Relaxed structures from a DFT study of Cr on Sc's site in Sc2O3 (Ia-3)

They can include metastable forms and reference structures, such as a clean host or a free molecule. Learned potentials proposed many of the starting structures, and made any amorphous part.

A periodic cell (CrO96Sc63, charge +3), relaxed in r2SCAN with forces of up to 0.12 eV/Å left:
160
Lattice="-9.8336 -9.8336 0 -9.8336 0 -9.8336 0 -9.8336 -9.8336" pbc="T T T"
O -11.106 -11.041 -18.882
O -13.803 -13.337 -18.385
O -16.051 -15.677 -18.266
Sc -12.647 -14.737 -17.2
Sc -11.934 -9.876 -17.201
Sc -14.764 -12.296 -16.858
Sc -9.787 -7.355 -16.821
O -13.452 -10.771 -16.158
O -16.053 -13.809 -16.136
O -10.779 -11.236 -16.081
O -8.543 -8.915 -16.144
O -15.693 -18.271 -16.046
O -13.816 -16.144 -16.04
O -11.233 -8.547 -15.774
O -18.279 -16.049 -15.681
O -13.373 -13.461 -15.687
Sc -12.304 -16.862 -14.756
Sc -9.838 -14.74 -14.753
Sc -14.758 -14.752 -14.747
Sc -17.208 -12.644 -14.735
Sc -12.307 -11.953 -14.744
Sc -9.84 -9.843 -14.739
Sc -4.919 -9.834 -14.742
Sc -7.371 -7.729 -14.718
O -13.35 -18.39 -13.798
O -16.149 -16.045 -13.803
O -11.242 -13.47 -13.806
O -8.458 -11.123 -13.809
O -13.356 -8.547 -13.816
O -15.7 -13.367 -13.454
O -13.824 -11.232 -13.465
O -8.907 -8.446 -13.467
O -10.78 -6.313 -13.466
O -10.771 -16.156 -13.445
O -13.465 -15.695 -13.363
O -11.133 -10.775 -13.373
O -18.397 -13.802 -13.338
O -8.555 -13.82 -13.346
O -6.202 -8.893 -13.348
Sc -14.743 -17.205 -12.635
Sc -9.842 -12.296 -12.634
Sc -16.87 -14.761 -12.291
Sc -11.962 -14.747 -12.296
Sc -2.833 -9.885 -12.301
Sc -12.65 -9.835 -12.292
Sc -7.733 -9.836 -12.281
Sc -11.949 -4.933 -12.294
Sc -9.864 -17.169 -11.946
Sc -14.756 -12.302 -11.95
Sc -4.94 -12.298 -11.933
Sc -9.839 -7.379 -11.937
O -8.548 -15.776 -11.23
O -13.477 -13.813 -11.23
O -16.118 -10.775 -11.226
O -6.205 -10.763 -11.213
O -11.133 -8.893 -11.224
O -8.549 -5.853 -11.213
O -11.011 -18.961 -11.06
O -10.783 -13.387 -11.117
O -8.903 -11.231 -11.117
O -13.827 -8.45 -11.119
O -3.899 -8.431 -11.116
O -5.852 -6.314 -11.114
O -10.758 -3.517 -11.121
O -18.96 -11.064 -11.01
O -11.234 -16.111 -10.773
O -6.319 -13.466 -10.768
O -16.166 -13.447 -10.759
O -13.397 -11.124 -10.768
O -3.532 -11.122 -10.76
O -8.444 -8.543 -10.766
O -11.228 -6.196 -10.763
Sc -12.295 -2.802 -9.866
Cr -9.779 -19.61 -9.832
Sc -7.34 -16.804 -9.772
Sc -9.85 -14.742 -9.821
Sc -4.906 -14.734 -9.834
Sc -12.306 -12.64 -9.827
Sc -17.194 -11.94 -9.85
Sc -7.385 -11.94 -9.827
Sc -14.752 -9.826 -9.838
Sc -9.841 -9.832 -9.828
Sc -4.928 -9.84 -9.821
Sc -12.294 -7.725 -9.831
Sc -2.489 -7.735 -9.812
Sc -7.376 -7.025 -9.825
Sc -9.835 -4.924 -9.836
Sc -4.923 -4.918 -9.827
O -8.454 -13.475 -8.897
O -11.24 -11.123 -8.887
O -16.164 -8.533 -8.912
O -6.287 -8.542 -8.885
O -13.359 -6.196 -8.888
O -3.512 -6.218 -8.901
O -8.453 -3.547 -8.887
O -0.702 -8.593 -8.654
O -8.665 -0.686 -8.6
O -8.918 -16.154 -8.536
O -13.829 -13.351 -8.542
O -15.788 -11.23 -8.54
O -5.857 -11.216 -8.538
O -10.782 -8.433 -8.536
O -8.897 -6.278 -8.537
O -11.13 -13.817 -8.446
O -8.55 -10.774 -8.429
O -13.484 -8.901 -8.441
O -3.562 -8.888 -8.433
O -6.203 -5.848 -8.428
O -11.127 -3.921 -8.43
Sc -9.843 -12.287 -7.721
Sc -14.732 -7.359 -7.724
Sc -4.921 -7.365 -7.71
Sc -9.854 -2.474 -7.742
Sc -7.737 -14.726 -7.355
Sc -11.95 -9.83 -7.374
Sc -7.032 -9.832 -7.363
Sc -7.724 -4.907 -7.361
Sc -2.811 -4.907 -7.365
Sc -16.834 -9.775 -7.342
Sc -9.839 -7.364 -7.02
Sc -4.938 -2.462 -7.021
O -13.477 -10.773 -6.311
O -8.549 -8.888 -6.273
O -1.281 -5.859 -6.317
O -11.128 -5.847 -6.306
O -6.214 -3.969 -6.296
O -8.9 -13.352 -6.192
O -10.771 -11.218 -6.19
O -5.857 -8.43 -6.192
O -3.977 -6.298 -6.205
O -8.909 -3.506 -6.215
O -3.531 -3.62 -5.855
O -6.327 -1.273 -5.856
O -6.319 -11.12 -5.841
O -11.223 -8.543 -5.844
O -8.439 -6.194 -5.847
Sc -12.31 -11.938 -4.933
Sc -9.85 -9.825 -4.922
Sc -4.916 -9.833 -4.919
Sc -7.37 -7.709 -4.913
Sc -2.465 -7.029 -4.929
Sc -4.92 -4.912 -4.911
Sc -0.009 -4.913 -4.907
Sc -7.383 -2.803 -4.905
O -6.305 -6.207 -3.967
O -1.402 -3.614 -3.972
O -8.439 -11.124 -3.898
O -5.865 -3.523 -3.619
O -3.981 -1.393 -3.615
O -11.131 -10.753 -3.513
O -6.223 -8.903 -3.509
O -8.894 -8.442 -3.543
O -3.627 -5.859 -3.523
Sc -9.893 -12.308 -2.821
Sc -4.909 -7.368 -2.803
Sc -7.728 -9.832 -2.501
Sc -7.028 -4.922 -2.461
O -3.621 -3.969 -1.392
O -5.858 -6.311 -1.273
O -8.589 -8.644 -0.686

A periodic cell (CrO48Sc31, charge +3), relaxed in HSE06 with forces of up to 0.14 eV/Å left:
80
Lattice="0 0 -9.8336 0 9.8336 0 9.8336 0 0" pbc="T T T"
Cr 0.008 0.02 -9.822
Sc 2.492 2.842 -9.769
O 8.606 8.66 -9.137
O 3.561 1.308 -8.904
O 6.325 3.615 -8.905
O 1.378 6.276 -8.896
O 9.146 1.226 -8.667
O 5.859 6.322 -8.563
O 1.167 9.144 -8.61
O 6.278 0.941 -8.459
O 0.932 3.559 -8.529
O 8.539 5.933 -8.457
O 3.89 8.455 -8.545
O 3.625 3.982 -8.438
Sc 4.946 2.481 -7.715
Sc 0.001 7.347 -7.742
Sc 2.118 4.948 -7.354
Sc 7.029 4.936 -7.373
Sc 7.73 9.819 -7.352
Sc 2.838 0.066 -7.347
Sc 0.066 2.493 -6.993
Sc 4.894 7.369 -7.035
O 1.305 0.934 -6.274
O 8.559 3.977 -6.319
O 3.617 5.87 -6.296
O 8.89 8.451 -6.279
O 6.216 8.899 -6.331
O 3.98 1.398 -6.21
O 5.87 3.54 -6.217
O 0.93 6.328 -6.221
O 8.454 1.291 -5.945
O 1.396 3.627 -5.852
O 6.292 6.214 -5.875
O 3.513 8.56 -5.861
Sc 2.481 2.119 -4.888
Sc 7.367 2.8 -4.94
Sc 4.915 4.917 -4.92
Sc 9.832 4.923 -4.916
Sc 2.462 7.029 -4.902
Sc 7.352 7.711 -4.946
Sc 4.916 9.832 -4.919
Sc 9.83 9.83 -4.921
O 6.319 1.272 -3.977
O 3.54 3.618 -3.965
O 8.433 6.208 -3.98
O 1.378 8.539 -3.904
O 0.939 1.377 -3.557
O 8.899 3.506 -3.619
O 3.96 6.292 -3.622
O 5.853 8.435 -3.629
O 8.527 8.9 -3.566
O 3.615 0.93 -3.51
O 6.213 3.961 -3.545
O 1.272 5.861 -3.513
Sc 4.934 2.462 -2.805
Sc 9.768 7.351 -2.83
Sc 2.8 4.896 -2.467
Sc 7.71 4.89 -2.484
Sc 2.094 9.831 -2.49
Sc 7 9.767 -2.488
Sc 9.821 2.486 -2.107
Sc 4.889 7.353 -2.125
O 1.29 3.89 -1.381
O 6.206 5.854 -1.401
O 3.558 8.892 -1.386
O 5.935 1.378 -1.295
O 3.976 3.515 -1.275
O 8.898 6.266 -1.307
O 8.663 0.692 -1.228
O 0.707 8.604 -1.178
O 8.451 3.554 -0.945
O 3.504 6.218 -0.937
O 6.269 8.528 -0.936
O 1.223 1.168 -0.685
Sc 7.35 7.002 -0.067
Sc 7.341 2.1 -0.001
Sc 4.917 4.921 -0.003
Sc 9.83 4.915 -0.002
Sc 2.478 7.735 -0.018
Sc 4.912 9.83 -0.004

A periodic cell (CrO48Sc31, charge +2, net moment 1 μB), relaxed in HSE06 with forces of up to 0.18 eV/Å left:
80
Lattice="0 0 -9.8336 0 9.8336 0 9.8336 0 0" pbc="T T T"
Sc 7.374 2.084 -9.797
Sc 2.469 2.829 -9.786
O 8.562 8.628 -9.068
O 3.551 1.31 -8.901
O 6.324 3.619 -8.899
O 1.369 6.29 -8.899
O 9.044 1.276 -8.614
O 5.855 6.326 -8.56
O 1.152 9.155 -8.622
O 0.937 3.575 -8.533
O 8.535 5.915 -8.455
O 3.88 8.458 -8.549
O 6.242 0.94 -8.445
O 3.621 3.986 -8.442
Sc 9.812 7.369 -7.758
Sc 4.934 2.482 -7.722
Sc 2.829 0.066 -7.356
Sc 7.021 4.934 -7.372
Sc 2.106 4.95 -7.362
Sc 7.751 9.83 -7.381
Sc 0.037 2.472 -7.023
Sc 4.894 7.38 -7.036
O 1.301 0.936 -6.284
O 8.549 3.976 -6.321
O 3.615 5.875 -6.298
O 8.891 8.453 -6.26
O 6.21 8.898 -6.328
O 3.973 1.399 -6.213
O 5.863 3.54 -6.214
O 0.924 6.331 -6.223
O 8.45 1.294 -5.913
O 1.392 3.628 -5.861
O 6.289 6.217 -5.871
O 3.509 8.563 -5.864
Sc 4.917 0.003 -4.921
Sc 9.827 0.005 -4.921
Sc 2.469 2.121 -4.895
Sc 7.373 2.805 -4.932
Sc 4.913 4.92 -4.919
Sc 9.83 4.919 -4.921
Sc 2.452 7.033 -4.907
Sc 7.355 7.722 -4.945
O 6.318 1.277 -3.973
O 3.535 3.623 -3.967
O 8.434 6.212 -3.979
O 1.375 8.545 -3.923
O 0.936 1.386 -3.576
O 8.9 3.508 -3.615
O 3.961 6.299 -3.625
O 5.853 8.441 -3.626
O 8.527 8.904 -3.555
O 3.617 0.941 -3.514
O 6.21 3.966 -3.541
O 1.274 5.863 -3.518
Sc 4.933 2.461 -2.804
Sc 9.782 7.364 -2.819
Sc 2.083 0.008 -2.471
Sc 2.803 4.903 -2.468
Sc 7.717 4.892 -2.476
Sc 7.001 9.775 -2.478
Sc 0.003 2.47 -2.085
Sc 4.894 7.358 -2.118
O 1.289 3.917 -1.387
O 6.206 5.855 -1.397
O 3.581 8.899 -1.394
O 5.938 1.38 -1.291
O 3.972 3.516 -1.28
O 8.891 6.267 -1.305
O 8.664 0.696 -1.215
O 0.775 8.577 -1.221
O 8.453 3.555 -0.941
O 3.501 6.221 -0.939
O 6.267 8.533 -0.94
O 1.258 1.204 -0.761
Sc 7.361 7.022 -0.05
Cr 0.011 0.004 -0.009
Sc 4.913 0.006 -0.003
Sc 4.915 4.92 -0.003
Sc 9.83 4.919 -0.004
Sc 2.459 7.749 -0.042

A periodic cell (CrO48Sc31, charge +1, net moment 2 μB), relaxed in HSE06:
80
Lattice="0 0 -9.8336 0 9.8336 0 9.8336 0 0" pbc="T T T"
Sc 7.384 2.079 -9.81
Sc 2.459 2.814 -9.796
O 8.557 8.631 -9.052
O 3.546 1.301 -8.902
O 6.318 3.623 -8.894
O 1.385 6.248 -8.9
O 8.992 1.313 -8.586
O 5.861 6.322 -8.557
O 1.224 9.038 -8.571
O 0.936 3.559 -8.534
O 8.542 5.915 -8.454
O 3.926 8.453 -8.547
O 6.232 0.938 -8.445
O 3.621 3.977 -8.444
Sc 0.015 7.392 -7.766
Sc 4.931 2.47 -7.724
Sc 2.811 0.036 -7.376
Sc 7.755 0.007 -7.386
Sc 2.106 4.936 -7.366
Sc 7.025 4.932 -7.378
Sc 0.024 2.459 -7.026
Sc 4.903 7.38 -7.033
O 1.298 0.937 -6.281
O 8.548 3.976 -6.319
O 3.622 5.864 -6.303
O 8.895 8.453 -6.26
O 6.213 8.895 -6.323
O 3.973 1.393 -6.213
O 5.862 3.535 -6.212
O 0.934 6.326 -6.222
O 8.449 1.291 -5.891
O 1.392 3.626 -5.857
O 6.297 6.212 -5.868
O 3.514 8.553 -5.865
Sc 4.916 0 -4.92
Sc 9.832 0 -4.919
Sc 2.465 2.108 -4.899
Sc 7.373 2.806 -4.928
Sc -0.001 4.916 -4.919
Sc 4.915 4.916 -4.92
Sc 2.458 7.025 -4.912
Sc 7.366 7.725 -4.939
O 6.318 1.28 -3.973
O 3.534 3.621 -3.971
O 8.439 6.206 -3.982
O 1.383 8.54 -3.949
O 0.936 1.38 -3.576
O 8.896 3.506 -3.616
O 3.969 6.298 -3.626
O 5.858 8.439 -3.626
O 8.534 8.896 -3.557
O 3.619 0.937 -3.516
O 6.21 3.969 -3.536
O 1.282 5.858 -3.519
Sc 4.928 2.453 -2.807
Sc 9.807 7.374 -2.811
Sc 2.805 4.9 -2.462
Sc 7.725 4.899 -2.471
Sc 2.075 9.825 -2.456
Sc 7.021 9.796 -2.461
Sc 9.815 2.442 -2.074
Sc 4.901 7.363 -2.114
O 1.288 3.916 -1.385
O 6.21 5.855 -1.395
O 3.598 8.896 -1.394
O 8.605 0.796 -1.268
O 5.904 1.381 -1.292
O 3.971 3.512 -1.282
O 8.895 6.276 -1.304
O 0.843 8.519 -1.254
O 8.445 3.585 -0.938
O 3.512 6.21 -0.946
O 6.285 8.533 -0.938
O 1.272 1.199 -0.78
Cr 0.002 0.003 -0.003
Sc 4.915 -0.001 -0.003
Sc 4.915 4.918 -0.002
Sc 9.832 4.916 -0.003
Sc 7.374 7.021 -0.042
Sc 2.446 7.752 -0.029

A periodic cell (CrO48Sc31, net moment 3 μB), relaxed in HSE06:
80
Lattice="0 0 -9.8336 0 9.8336 0 9.8336 0 0" pbc="T T T"
Sc 7.398 2.076 -9.826
Sc 2.447 2.803 -9.823
O 8.496 8.57 -8.957
O 3.543 1.297 -8.898
O 6.313 3.621 -8.895
O 1.385 6.226 -8.899
O 8.954 1.335 -8.572
O 0.937 3.543 -8.539
O 8.54 5.876 -8.451
O 5.859 6.314 -8.549
O 3.956 8.449 -8.544
O 1.262 8.954 -8.501
O 6.224 0.936 -8.45
O 3.623 3.976 -8.445
Sc 0.006 7.398 -7.76
Sc 4.925 2.463 -7.73
Sc 2.802 0.013 -7.387
Sc 2.103 4.926 -7.373
Sc 7.022 4.923 -7.381
Sc 7.756 9.824 -7.401
Sc 0.011 2.45 -7.033
Sc 4.909 7.377 -7.027
O 1.295 0.938 -6.292
O 8.545 3.974 -6.316
O 3.623 5.859 -6.305
O 6.21 8.892 -6.317
O 3.975 1.391 -6.211
O 5.859 3.531 -6.211
O 0.939 6.314 -6.214
O 8.896 8.447 -6.229
O 8.449 1.291 -5.879
O 1.39 3.624 -5.859
O 6.301 6.21 -5.862
O 3.519 8.546 -5.862
Sc -0.001 -0.001 -4.918
Sc 4.916 0.001 -4.919
Sc 2.462 2.105 -4.909
Sc 7.377 2.808 -4.926
Sc -0.001 4.916 -4.919
Sc 4.916 4.917 -4.92
Sc 2.455 7.023 -4.914
Sc 7.369 7.729 -4.928
O 6.314 1.287 -3.976
O 3.531 3.624 -3.976
O 8.441 6.209 -3.981
O 1.384 8.541 -3.959
O 0.935 1.387 -3.609
O 8.891 3.518 -3.625
O 3.972 6.301 -3.626
O 5.855 8.442 -3.627
O 3.621 0.941 -3.521
O 6.209 3.974 -3.534
O 1.286 5.86 -3.522
O 8.536 8.895 -3.545
Sc 4.923 2.455 -2.812
Sc 9.819 7.384 -2.806
Sc 2.806 4.909 -2.459
Sc 7.729 4.908 -2.466
Sc 7.029 9.82 -2.451
Sc 2.074 0.01 -2.439
Sc 9.823 2.436 -2.079
Sc 4.907 7.37 -2.107
O 1.29 3.956 -1.386
O 6.208 5.856 -1.394
O 3.605 8.896 -1.39
O 8.569 0.879 -1.339
O 5.875 1.384 -1.293
O 3.973 3.519 -1.29
O 8.895 6.29 -1.299
O 0.88 8.496 -1.267
O 1.333 1.262 -0.88
O 8.445 3.607 -0.94
O 3.518 6.211 -0.945
O 6.289 8.537 -0.94
Cr 9.832 0 -0.003
Sc 4.916 4.917 -0.002
Sc 9.831 4.916 -0.002
Sc 7.384 7.029 -0.017
Sc 2.435 7.756 -0.012
Sc 4.915 9.832 -0.003

A periodic cell (CrO48Sc31, charge -1, net moment 4 μB), relaxed in HSE06 with forces of up to 0.11 eV/Å left:
80
Lattice="0 0 -9.8336 0 9.8336 0 9.8336 0 0" pbc="T T T"
Sc 7.374 7.021 -9.815
Sc 2.43 7.747 -9.82
O 3.526 1.289 -8.894
O 6.307 3.617 -8.9
O 1.382 6.195 -8.899
O 8.352 8.461 -8.792
O 8.893 1.359 -8.561
O 6.211 0.938 -8.453
O 0.941 3.519 -8.55
O 8.537 5.814 -8.452
O 5.845 6.29 -8.536
O 3.993 8.447 -8.543
O 3.631 3.98 -8.443
O 1.317 8.821 -8.374
Sc 4.917 2.451 -7.741
Sc 9.819 7.378 -7.729
Sc 2.099 4.913 -7.383
Sc 7.018 4.907 -7.384
Sc 2.802 9.818 -7.384
Sc 7.731 9.811 -7.394
Sc 9.83 2.437 -7.044
Sc 4.92 7.378 -7.021
O 1.291 0.94 -6.314
O 8.539 3.969 -6.31
O 3.622 5.856 -6.305
O 6.204 8.889 -6.297
O 3.98 1.388 -6.213
O 5.855 3.524 -6.211
O 0.938 6.293 -6.207
O 8.899 8.44 -6.182
O 8.448 1.293 -5.862
O 1.386 3.621 -5.866
O 6.305 6.205 -5.855
O 3.529 8.536 -5.853
Sc 4.915 -0.001 -4.919
Sc 9.832 0 -4.92
Sc 2.455 2.1 -4.928
Sc 7.383 2.811 -4.919
Sc 4.915 4.916 -4.919
Sc 9.832 4.917 -4.92
Sc 2.448 7.023 -4.919
Sc 7.377 7.732 -4.912
O 6.301 1.296 -3.985
O 3.524 3.628 -3.983
O 8.445 6.212 -3.972
O 1.382 8.541 -3.976
O 0.933 1.392 -3.657
O 8.893 3.54 -3.631
O 3.977 6.309 -3.628
O 5.852 8.445 -3.626
O 3.627 0.944 -3.541
O 6.209 3.977 -3.533
O 1.292 5.863 -3.529
O 8.54 8.892 -3.525
Sc 4.911 2.456 -2.818
Sc 0.002 7.395 -2.793
Sc 7.029 0.015 -2.454
Sc 2.814 4.927 -2.454
Sc 7.732 4.92 -2.455
Sc 2.1 0.021 -2.444
Sc 0.013 2.454 -2.11
Sc 4.913 7.382 -2.098
O 8.514 1.013 -1.464
O 1.294 4.018 -1.388
O 6.201 5.854 -1.395
O 3.621 8.895 -1.384
O 5.837 1.385 -1.297
O 3.985 3.542 -1.303
O 8.889 6.314 -1.288
O 0.937 8.475 -1.277
O 1.479 1.372 -1.047
O 8.45 3.638 -0.939
O 3.525 6.217 -0.938
O 6.305 8.544 -0.945
Sc 4.916 0 -0.002
Cr 9.832 0 -0.002
Sc 7.401 2.086 -0.02
Sc 2.457 2.813 -0.022
Sc 0 4.917 -0.003
Sc 4.915 4.916 -0.003

A periodic cell (CrO48Sc31, charge -3), relaxed in HSE06 with forces of up to 0.15 eV/Å left:
80
Lattice="0 0 -9.8336 0 9.8336 0 9.8336 0 0" pbc="T T T"
Sc 0.01 4.881 -9.83
Sc 2.433 7.731 -9.819
O 3.508 1.291 -8.876
O 6.314 3.616 -8.905
O 1.411 6.17 -8.886
O 8.356 8.516 -8.758
O 8.836 1.409 -8.541
O 0.968 3.5 -8.544
O 3.637 3.97 -8.453
O 8.556 5.843 -8.487
O 5.797 6.27 -8.51
O 3.964 8.454 -8.524
O 6.177 0.945 -8.431
O 1.278 8.844 -8.45
Sc 9.829 7.407 -7.758
Sc 4.917 2.456 -7.73
Sc 7.736 0.021 -7.404
Sc 2.115 4.907 -7.378
Sc 7.024 4.946 -7.424
Sc 2.782 9.812 -7.392
Sc 9.817 2.445 -7.06
Sc 4.918 7.372 -7.026
O 1.3 0.959 -6.339
O 8.543 3.992 -6.322
O 3.62 5.847 -6.292
O 6.203 8.897 -6.295
O 3.979 1.38 -6.21
O 5.857 3.539 -6.223
O 0.936 6.307 -6.221
O 8.917 8.445 -6.215
O 8.464 1.314 -5.866
O 1.391 3.629 -5.863
O 6.304 6.212 -5.859
O 3.519 8.535 -5.845
Sc 0.014 0.001 -4.952
Sc 4.942 -0.001 -4.887
Sc 2.467 2.106 -4.929
Sc 7.383 2.807 -4.922
Sc 0.005 4.948 -4.903
Sc 4.926 4.916 -4.917
Sc 2.42 7.017 -4.889
Sc 7.383 7.754 -4.934
O 6.289 1.314 -4.03
O 3.548 3.613 -3.985
O 8.426 6.236 -3.975
O 1.361 8.549 -3.997
O 0.954 1.405 -3.67
O 8.515 8.989 -3.677
O 8.909 3.537 -3.637
O 1.324 5.805 -3.561
O 3.982 6.298 -3.623
O 5.871 8.418 -3.598
O 3.626 0.93 -3.532
O 6.221 3.972 -3.535
Sc 4.956 2.411 -2.819
Sc 9.678 7.538 -2.691
Sc 2.816 4.915 -2.46
Sc 7.766 4.9 -2.46
Sc 2.09 9.822 -2.434
Sc 7.16 9.666 -2.292
Sc 0.032 2.427 -2.103
Sc 4.91 7.375 -2.08
O 8.541 1.062 -1.471
O 1.323 3.973 -1.378
O 6.249 5.863 -1.415
O 3.631 8.909 -1.391
O 5.856 1.351 -1.287
O 4.002 3.512 -1.3
O 9 6.158 -1.333
O 1.08 8.355 -1.327
O 1.433 1.295 -1.017
O 8.455 3.616 -0.928
O 3.545 6.199 -0.937
O 6.166 8.504 -0.844
Sc 7.557 7.153 -0.178
Cr 9.607 9.585 -0.225
Sc 4.893 0.005 0
Sc 7.418 2.075 -0.012
Sc 2.456 2.778 -0.028
Sc 4.957 4.935 -0.001

A periodic cell (CrO48Sc31, charge -3, net moment 4 μB), relaxed in HSE06 with forces of up to 0.12 eV/Å left:
80
Lattice="0 0 -9.8336 0 9.8336 0 9.8336 0 0" pbc="T T T"
Sc 0.001 4.864 -9.821
Sc 4.952 4.932 -9.827
O 3.502 1.298 -8.869
O 6.316 3.613 -8.901
O 1.399 6.187 -8.894
O 8.35 8.51 -8.785
O 8.811 1.45 -8.497
O 0.974 3.496 -8.54
O 8.551 5.833 -8.478
O 5.785 6.263 -8.503
O 3.931 8.448 -8.533
O 1.251 8.878 -8.478
O 6.168 0.937 -8.435
O 3.64 3.978 -8.445
Sc 9.797 7.382 -7.757
Sc 4.916 2.458 -7.729
Sc 7.721 0.001 -7.394
Sc 2.112 4.915 -7.382
Sc 7.018 4.948 -7.416
Sc 2.787 9.822 -7.392
Sc 9.815 2.457 -7.04
Sc 4.908 7.373 -7.033
O 1.301 0.961 -6.349
O 8.542 3.994 -6.314
O 3.617 5.85 -6.292
O 6.199 8.893 -6.295
O 3.974 1.387 -6.215
O 5.854 3.544 -6.224
O 0.938 6.31 -6.227
O 8.903 8.434 -6.225
O 8.459 1.308 -5.864
O 1.401 3.633 -5.863
O 6.3 6.22 -5.852
O 3.514 8.54 -5.858
Sc 0.021 9.825 -4.967
Sc 4.941 0.01 -4.894
Sc 2.465 2.108 -4.93
Sc 7.382 2.806 -4.925
Sc 0.017 4.941 -4.903
Sc 4.926 4.918 -4.918
Sc 2.421 7.015 -4.891
Sc 7.371 7.756 -4.911
O 6.274 1.33 -4.051
O 3.554 3.609 -3.988
O 8.45 6.225 -4.004
O 1.366 8.543 -4.011
O 0.946 1.397 -3.674
O 8.52 9.032 -3.699
O 8.909 3.526 -3.631
O 1.338 5.786 -3.574
O 3.992 6.298 -3.622
O 5.842 8.446 -3.6
O 3.629 0.936 -3.542
O 6.228 3.983 -3.539
Sc 4.963 2.414 -2.822
Sc 9.623 7.517 -2.699
Sc 2.816 4.908 -2.469
Sc 7.771 4.908 -2.468
Sc 2.101 9.816 -2.47
Sc 7.162 9.599 -2.294
Sc 0.031 2.416 -2.098
Sc 4.93 7.364 -2.081
O 8.6 0.945 -1.363
O 1.316 3.966 -1.385
O 6.241 5.826 -1.391
O 3.618 8.894 -1.41
O 5.877 1.351 -1.296
O 4.009 3.519 -1.303
O 9.04 6.122 -1.325
O 1.035 8.402 -1.339
O 1.508 1.337 -1.056
O 8.45 3.577 -0.947
O 3.54 6.199 -0.944
O 6.132 8.503 -0.796
Sc 7.526 7.133 -0.221
Sc 4.873 0.013 -0.014
Sc 7.397 2.076 -0.003
Sc 2.473 2.799 -0.03
Sc 2.429 7.726 -0.026
Cr 9.791 9.753 -0.042

A periodic cell (CrO48Sc31, charge -2, net moment 1 μB), relaxed in HSE06:
80
Lattice="0 0 -9.8336 0 9.8336 0 9.8336 0 0" pbc="T T T"
Sc 7.39 7.038 -9.831
O 3.523 1.294 -8.899
O 6.3 3.629 -8.899
O 1.388 6.203 -8.902
O 8.417 8.533 -8.867
O 8.86 1.413 -8.531
O 0.932 3.533 -8.546
O 5.852 6.318 -8.548
O 3.984 8.45 -8.545
O 6.193 0.937 -8.445
O 3.62 3.984 -8.444
O 8.537 5.849 -8.449
O 1.298 8.871 -8.427
Sc 9.829 7.403 -7.753
Sc 4.912 2.462 -7.741
Sc 7.747 0.004 -7.407
Sc 2.091 4.92 -7.378
Sc 7.013 4.918 -7.383
Sc 2.797 9.831 -7.396
Sc 9.824 2.443 -7.036
Sc 4.915 7.384 -7.021
O 1.286 0.941 -6.308
O 8.54 3.98 -6.317
O 3.623 5.859 -6.311
O 6.203 8.9 -6.308
O 3.976 1.395 -6.212
O 5.85 3.53 -6.209
O 0.932 6.307 -6.211
O 8.896 8.444 -6.201
O 1.387 3.628 -5.856
O 6.303 6.21 -5.858
O 3.515 8.548 -5.859
O 8.444 1.295 -5.846
Sc 4.912 0.004 -4.92
Sc 9.829 0.003 -4.919
Sc 2.453 2.098 -4.918
Sc 7.375 2.818 -4.918
Sc 4.912 4.921 -4.919
Sc 9.829 4.92 -4.92
Sc 2.449 7.022 -4.922
Sc 7.371 7.743 -4.92
O 6.309 1.293 -3.98
O 3.521 3.631 -3.982
O 8.438 6.212 -3.984
O 1.381 8.545 -3.993
O 0.927 1.397 -3.638
O 8.891 3.533 -3.628
O 3.974 6.311 -3.63
O 5.847 8.446 -3.628
O 3.621 0.94 -3.532
O 6.202 3.982 -3.528
O 1.284 5.861 -3.521
O 8.538 8.9 -3.53
Sc 4.908 2.456 -2.819
Sc 0 7.397 -2.803
Sc 2.811 4.922 -2.457
Sc 7.734 4.921 -2.462
Sc 2.076 0.004 -2.432
Sc 7.027 0.009 -2.444
Sc 9.829 2.438 -2.086
Sc 4.913 7.379 -2.098
O 8.525 0.971 -1.413
O 1.286 3.993 -1.389
O 6.204 5.856 -1.394
O 3.631 8.903 -1.395
O 5.84 1.39 -1.294
O 3.972 3.523 -1.291
O 8.892 6.308 -1.293
O 0.965 8.427 -1.309
O 1.407 1.307 -0.971
O 8.436 3.638 -0.937
O 3.524 6.212 -0.941
O 6.301 8.548 -0.94
Sc 4.912 0.004 -0.003
Cr 9.829 0.003 -0.003
Sc 7.395 2.086 -0.002
Sc 2.433 2.803 -0.008
Sc 4.912 4.921 -0.003
Sc 9.828 4.92 -0.002
Sc 2.43 7.754 -0.004
